Calculated properties

orthorhombic BiPtSe (Pmn2$_{1}$)
functional: PET-MAD-S 1.6 (machine-learned potential)
V/N: 24.0 Å³ per atom

monoclinic TaHfSiGe (P2$_{1}$/m)
functional: r2SCAN
V/N: 16.6 Å³ per atom

Pd2Sn3 (P63/mmc), -4.5% biaxial strain in the (10-10) plane
functional: SevenNet-l3i5 (machine-learned potential)
V/N: 21.9 Å³ per atom

hexagonal Kr (P6$_{3}$/mmc)
functional: r2SCAN+D3(BJ)
remark: doubtful: two programs disagree under rVV10
V/N: 46.3 Å³ per atom

CaC2 (I4/mmm)
functional: AM05
V/N: 15.7 Å³ per atom
measured: CaC2 (P-1): volume 16.32 Å³/atom (diffraction)

rhombohedral RbBr$_{3}$ (R-3m)
functional: WC
V/N: 48.5 Å³ per atom

orthorhombic Rh$_{5}$Hf (Cmmm)
functional: PET-OMat-S (machine-learned potential)
V/N: 15.0 Å³ per atom

rhombohedral Ga$_{2}$Y$_{2}$Sc$_{3}$N$_{7}$ (R3m), (0001) biaxial strain, ε = +1.2%
functional: PBEsol
V/N: 11.8 Å³ per atom

Ti7Mn2 (C2/m), -0.8% biaxial strain in the (001) plane
functional: OFR2
V/N: 15.0 Å³ per atom

palmierite-type Nb$_{2}$Ba$_{3}$O$_{8}$
functional: rSCAN
V/N: 17.3 Å³ per atom
measured: volume 17.29 Å³/atom (diffraction)

CdI2-type NiO$_{2}$, -1.6% axial strain in the [1-100] direction
functional: r2SCAN+D3(BJ)
V/N: 9.7 Å³ per atom

tetragonal Zn$_{4}$Pd$_{3}$Mn (P4/mmm)
functional: MACE-MPA-0 (machine-learned potential)
V/N: 14.3 Å³ per atom